Simulation summary

[MACE-MPA-0 (machine-learned potential)] Ru2RhAl3 [P-3m1]: cell volume per atom = 13.6 Å³ per atom
[GGA-PBE] GeSiN2O [Cc]: cell volume per atom = 13.2 Å³ per atom
[MACE-MPA-0+D3(BJ) (machine-learned potential)] SnSSe [P2/m]: cell volume per atom = 23.8 Å³ per atom
[GGA-PBEsol] Rb4PtPdC4 [P-3m1]: cell volume per atom = 25.8 Å³ per atom
[GGA-PBE] NiCoPtAl3 [P4mm]: cell volume per atom = 12.8 Å³ per atom
[rev-vdW-DF2] 1T-PtSSe: cell volume per atom = 19.6 Å³ per atom
[EAM (force field)] WMo3 [Cmmm]: cell volume per atom = 15.7 Å³ per atom
[PET-OMat-S (machine-learned potential)] Co2NiSi6 [I4/mmm]: cell volume per atom = 12.9 Å³ per atom
[DFT-LDA] SnSb2Te4 [R-3m]: cell volume per atom = 30.8 Å³ per atom [observed: volume 31.94 Å³/atom (diffraction)]
[GGA-PBE] η-AuSn4 [Ccce]: cell volume per atom = 26.1 Å³ per atom [observed: AuSn4 (Aea2): volume 24.84 Å³/atom (diffraction)]
[GGA-PBEsol] GaAl5Sb6 [Pm]: cell volume per atom = 29.2 Å³ per atom
[r²SCAN] LaScGe [I4/mmm]: cell volume per atom = 25.9 Å³ per atom
[MACE-MPA-0 (machine-learned potential)] Ga6As2PSb3 [P31m]: cell volume per atom = 26.3 Å³ per atom
[AM05] Tl2InSbS4 [I-42m]: cell volume per atom = 28.3 Å³ per atom
[DFT-LDA] 3R-TaS2 [R3m]: cell volume per atom = 18.1 Å³ per atom [observed: TaS2 (Fmm2): volume 35.06 Å³/atom (diffraction)]
[PBE+D3(BJ)] 1T-PtSe2 [P-3m1]: cell volume per atom = 19.8 Å³ per atom [observed: volume 20.18 Å³/atom (diffraction)]
[SevenNet-0 (machine-learned potential)] GeSiO4 [C2]: cell volume per atom = 16.1 Å³ per atom
[GGA-PBEsol] β-cesium chromium trichloride (remark: not the ground state): cell volume per atom = 27.1 Å³ per atom [observed: CsCrCl3 (P63mc): volume 28.38 Å³/atom (diffraction)]
[PET-OMat-S (machine-learned potential)] IrPd2NiSi2 [P3m1]: cell volume per atom = 14.4 Å³ per atom
[PBE+D3(BJ)] InGaSSe [R3m]: cell volume per atom = 25.2 Å³ per atom
[GGA-PBEsol] Ga4As3N [P-43m]: cell volume per atom = 19.4 Å³ per atom
[RPBE] B3 aluminum arsenide: cell volume per atom = 24.0 Å³ per atom [observed: volume 22.67 Å³/atom (diffraction)]
[GFN1-xTB (tight binding)] CuAu-ordered Ga2AsP [P-4m2]: cell volume per atom = 23.2 Å³ per atom
[r²SCAN] Ba2SrTi3O9 [Cmmm]: cell volume per atom = 12.5 Å³ per atom